tetragonal Cr5Ge3 (I4/mcm) by PBE+D3 → μ_spin(Cr) 0.71 μB
monoclinic Na6Si3OS8 (P21/c) by SCAN → formation enthalpy -1.39 eV atom⁻¹
cubic CaFe4Sb12 (Im-3) by revTPSS → net magnetization 0.11 μ_B/atom
RbBO2 (R-3c) by MS2 → formation enthalpy -2.31 eV atom⁻¹ [lab value: formation enthalpy = -971 kJ/mol (298 K)]
monoclinic BiCdO2Cl (P21/m) by HSE06, corrected for spin-orbit coupling → calculated energy band gap 3.86 eV
SmPO4 (P21/c) by r2SCANh → volume per atom 11.8 Å3/atom [lab value: volume = 11.85 Å³/atom (diffraction)]
cubic ZrTe3O8 (Ia-3) by GGA-PBEsol → optical permittivity ε_opt 4.94
cubic Laves phase LaAl2 (Fd-3m) by DFT-LDA → B0 75 GPa [lab value: bulk modulus = 69 GPa]
CuSCN (Pbca) by AM05 → volume per atom 16.0 Å3/atom [lab value: volume = 16.53 Å³/atom (diffraction)]
rock salt SrS, using the r2SCAN-rVV10 relaxed structure by HLE17 → calculated energy band gap 3.48 eV [lab value: band gap = 4.3 eV (rock salt, indirect)]
tellurobismuthite (Bi2Te3) by DFT-LDA → elastic stiffness c33 52.7 GPa, elastic stiffness c44 36.2 GPa, elastic stiffness c66 29.6 GPa [lab value: C33 = 47.68 GPa (single crystal, 300 K), C44 = 27.38 GPa (single crystal, 300 K), C66 = 23.35 GPa (single crystal, 300 K, sound velocity)]
clinopyroxene LiCrGe2O6 (P21/c) by rVV10 → B0 104 GPa